Simulation summary

crystal  symmetry  case  method  average volume per atom [Å3/atom]  observed
SiC  R-3m  -1.6% uniaxial strain along [11-20]  DFT (PBE)  11  unstrained SiC (R3m): volume 10.33 Å³/atom (diffraction)
SnSi$_{11}$  R3, no. 146  -  DFT (r2SCAN)  21  -
NaLiFe$_{2}$As$_{2}$  P4mm, no. 99  -  MACE-MPA-0 (machine-learned potential)  16  -
lutetium orthoniobate  P$\bar{4}$m2, no. 115  at 20 GPa  DFT (PBEsol)  10  -